DFT results

Task: estimate the r²SCAN+rVV10 result for a neutral Se-on-W antisite in WMoSe3Te in P-6m2 (48-atom cell).
Answer: computed width of the largest electronic gap close to E_F 0.329 eV and computed occupied-unoccupied gap 0.098 eV

Q: What does HISS give for a neutral vacancy on the S sublattice (site 1 of 4) in KCr5S8 in C2/m (28-atom host supercell) (remark: not the ground state)?
A: The computed width of the largest electronic gap close to E_F is 0.606 eV, the computed occupied-unoccupied gap is 0.402 eV, the total magnetization of the cell is 32 μB and the largest single-site spin moment (m_max) is 3.436 μB.

Q: What does CAM-B3LYP give for HgSnAs2 in I-42d (remark: doubtful)?
A: The computed width of the largest electronic gap close to E_F is 1.039 eV and the computed occupied-unoccupied gap is 1.039 eV.

Task: estimate the HSE06 result for Sb replacing S (site 1 of 2) in GaPO2S2 in P1 (1/12 substitution).
Answer: computed width of the largest electronic gap close to E_F 1.713 eV, computed occupied-unoccupied gap 1.713 eV, total magnetization of the cell 1 μB and largest single-site spin moment (m_max) 0.333 μB

Q: What does HSEsol give for K4Cu8Nb4TeSe15 in Cm?
A: The computed width of the largest electronic gap close to E_F is 2.240 eV and the computed occupied-unoccupied gap is 2.240 eV.

Task: estimate the DD-RSH-CAM result for Föppl-structure lithium peroxide.
Answer: computed width of the largest electronic gap close to E_F 7.090 eV and computed occupied-unoccupied gap 7.090 eV
Measurements on LiO (P63/mmc) find an optical gap of 3.0 eV (powder, 295 K, UV/Vis diffuse reflectance).

Task: estimate the HSE12s result for Hg replacing Al (site 3 of 3) in Sc2InAl3N6 in Pmm2 (1/12 substitution).
Answer: computed width of the largest electronic gap close to E_F 1.066 eV, computed occupied-unoccupied gap 1.066 eV, total magnetization of the cell 1 μB and largest single-site spin moment (m_max) 0.191 μB

Task: estimate the PBEsol result for ZrCuGaS3 in Cmcm.
Answer: computed width of the largest electronic gap close to E_F 0.239 eV and computed occupied-unoccupied gap 0.239 eV

Task: estimate the r²SCAN result for Se replacing Te (next to 3 Cd and 1 Zn) in Cd5ZnTe6 in I222 (1/12 substitution).
Answer: computed width of the largest electronic gap close to E_F 0.660 eV and computed occupied-unoccupied gap 0.660 eV

Q: What does HSE06 give for Al replacing C in rhombohedral barium cyanamide (1/12 substitution)?
A: The computed width of the largest electronic gap close to E_F is 2.438 eV, the computed occupied-unoccupied gap is 0.722 eV, the total magnetization of the cell is 1 μB and the largest single-site spin moment (m_max) is 0.366 μB.

Q: What does TASK give for Na substituting for Nb in GdNbO4 in C2/c (1 in 4)?
A: The computed width of the largest electronic gap close to E_F is 2.837 eV and the computed occupied-unoccupied gap is 0.000 eV.
Experiment gives undoped GdNbO4 (monoclinic fergusonite, C2/c) a band gap of 4.93 eV (powder, UV-vis diffuse reflectance).

Q: What does r²SCAN+D3(BJ) give for 1T-platinum(IV) sulfide?
A: The computed width of the largest electronic gap close to E_F is 0.763 eV and the computed occupied-unoccupied gap is 0.763 eV.
In experiments on it, the band gap is 0.95 eV.

Q: What does r²SCAN+SOC give for anticotunnite lithia?
A: The computed width of the largest electronic gap close to E_F is 6.574 eV and the computed occupied-unoccupied gap is 6.574 eV.
In the lab, Li2O (Fm-3m) shows a band gap of 8.0 eV.

Q: What does SOGGA11-X give for ferroelectric LN in R3c?
A: The computed width of the largest electronic gap close to E_F is 7.200 eV and the computed occupied-unoccupied gap is 7.200 eV.
In the lab, it shows an optical gap of 3.7 eV (298 K).

Q: What does DD-r²SCANH give for Fe replacing Ag in chalcopyrite silver aluminium telluride (1/8 substitution)?
A: The computed width of the largest electronic gap close to E_F is 1.541 eV, the computed occupied-unoccupied gap is 1.541 eV, the total magnetization of the cell is 3 μB and the largest single-site spin moment (m_max) is 2.901 μB.
In the lab, undoped AgAlTe2 (I-42d) shows a band gap of 2.27 eV (300 K, room-temperature measurement quoted from Tell et al.).

Q: What does rSCAN give for Li2SrSnSe4 in I-42m?
A: The computed width of the largest electronic gap close to E_F is 2.060 eV and the computed occupied-unoccupied gap is 2.060 eV.

Task: estimate the HISS result for Cl substituting for O in GaPOS3 in P1 (25% Cl).
Answer: computed width of the largest electronic gap close to E_F 1.891 eV, computed occupied-unoccupied gap 1.891 eV, total magnetization of the cell 1 μB and largest single-site spin moment (m_max) 0.279 μB

Q: What does GFN1-xTB (tight binding) give for TiPtS4 in P-3m1?
A: The computed width of the largest electronic gap close to E_F is 0.230 eV and the computed occupied-unoccupied gap is 0.230 eV.

Task: estimate the PBE0 result for N substituting for S (site 3 of 3) in TeS in P1 (1 in 12) (remark: doubtful: a missing or small moment may come from starting with too little spin, or none).
Answer: computed width of the largest electronic gap close to E_F 0.853 eV, computed occupied-unoccupied gap 0.000 eV, total magnetization of the cell 0.000 μB and largest single-site spin moment (m_max) 0.000 μB

Q: What does Hartree-Fock give for CaIn2PbBr6 in R3?
A: The computed width of the largest electronic gap close to E_F is 9.109 eV and the computed occupied-unoccupied gap is 9.109 eV.

Task: estimate the HSE06 result for As replacing S (site 2 of 3) in wurtzite-stannite copper cadmium germanium sulfide (1/16 substitution).
Answer: computed width of the largest electronic gap close to E_F 1.277 eV and computed occupied-unoccupied gap 0.000 eV
As measured, undoped Cu2CdGeS4 (orthorhombic, Pmn21) has a band gap of 2.05 eV.

Q: What does PBEsol give for Ga replacing In in InAl4Te7 in Pmn2_1 (1/4 substitution)?
A: The computed width of the largest electronic gap close to E_F is 1.150 eV and the computed occupied-unoccupied gap is 0.000 eV.

Task: estimate the HSE06 result for ordered In0.125Ga0.5Al0.375N in P3m1.
Answer: computed width of the largest electronic gap close to E_F 2.287 eV and computed occupied-unoccupied gap 2.287 eV

Q: What does HISS give for NaBa4CuC2O10 in I-42m?
A: The computed width of the largest electronic gap close to E_F is 3.561 eV and the computed occupied-unoccupied gap is 3.561 eV.